Computed values

| compound | symmetry | system | expt. | functional | remark | E_vac − EF [eV] |
|---|---|---|---|---|---|---|
| TiSnS2Se2 | - | Bi atom occupying a Sn lattice site (Bi_Sn) in a sheet, 16.7% Bi | - | r2SCAN | doubtful | 6.15 |
| LuY | R-3m | (10-10) surface, 5.0 Å film | - | PBEsol | - | 3.24 |
| hcp Y(0001) surface | - | 8.4 Å film | Y (P63/mmc): work function = 3.1 eV (photoelectric measurement) | LDA | - | 2.78 |
| RuIrSi2 | - | (110) film, about 15 Å thick, with Co for the outermost Ru | - | rev-vdW-DF2 | - | 5.08 |
| Cu3Au-type AuAg3(111) surface | - | 9.6 Å film | - | PBE | - | 4.58 |
| beta-brass (CuZn) | - | (110) facet, 6.2 Å film | - | PBE | - | 4.49 |
| TiCd | P4/nmm | (100) surface, 10.0 Å film | - | PBEsol | - | 3.70 |
| rhombohedral graphite (C) | R-3m, rhombohedral | isolated sheet, 3 layers | C (graphene monolayer, P63/mmc): work function = 4.4 eV (monolayer, UPS) | rVV10 | - | 4.33 |
| rhombohedral PtAuIn4(11-20) surface | R-3m, rhombohedral | 4.6 Å film | - | r2SCAN | - | 4.21 |
| Cu4Al3 | R-3m | (11-20) surface, 5.4 Å film | - | RPBE | - | 3.94 |
| cubic LaB6(111) surface | Pm-3m, cubic | 9.5 Å film | work function = 2.8 eV (single crystal, (111) face, 300 K, field-emission retarding potential) | RPBE+D3 | - | 3.94 |
| hexagonal LiHg3(0001) surface | P6_3/mmc, hexagonal | 9.6 Å film | - | r2SCAN | - | 3.87 |
| TiAl | P-6m2 | (11-20) surface, 8.5 Å film | - | r2SCAN | - | 3.41 |
| trigonal Au3AgIn(11-20) surface | P3m1, trigonal | 4.6 Å film | - | PBE | - | 4.68 |
| tetragonal NbWC2(110) surface | P4/mmm, tetragonal | 6.6 Å film | - | optB86b-vdW | - | 4.25 |
| Ni2CuZn3 | P4/mmm | (110) surface, 3.8 Å film | - | PBEsol | - | 4.42 |